Simulation summary

1. orthorhombic ordered Ge0.5Si0.5O2 [#20], +2% strain along [001], no Poisson relaxation: HSE06@PBE calculated min. direct gap 6.100 eV
2. Mg2CdZnO4 [Pm], +1.6% biaxial strain in the (001) plane: HSE06@PBE calculated min. direct gap 2.651 eV
3. Na2H2OTe [Pm], -3% uniaxial strain along [010]: HSE06@PBE calculated min. direct gap 2.358 eV
4. tetragonal GeC3 [#115]: SCAN calculated min. direct gap 1.766 eV
5. Nb2MnCoSb2 [R3m], +3% uniaxial strain along [11-20]: DFT-PBEsol calculated min. direct gap 0.259 eV
6. spinel CdIn2O4 [#227]: PW91 calculated min. direct gap 1.010 eV
7. calcite-type GaBO3: DFT-PBE calculated min. direct gap 3.648 eV
8. ScBCO, 2D slab, lattice parameters set to InBCO values: DFT-PBE calculated min. direct gap 0.472 eV
9. cubic AlN [#216]: GLLB-SC calculated min. direct gap 6.189 eV [experimental value: AlN (F-43m): smallest direct gap 5.93 eV (film, spectroscopic ellipsometry)]
10. tetragonal ordered In0.25Ga0.25Al0.5Sb [#115]: GW (G₀W₀@PBE) calculated min. direct gap 0.828 eV
11. monoclinic MgZn2Te3 [#8], +2% uniaxial strain parallel to [100]: DFT-PBEsol calculated min. direct gap 1.226 eV
12. hexagonal SiC [#194]: PBEsol0 calculated min. direct gap 2.891 eV [experimental value: SiC (3C, F-43m): smallest direct gap 6.0 eV (298 K)]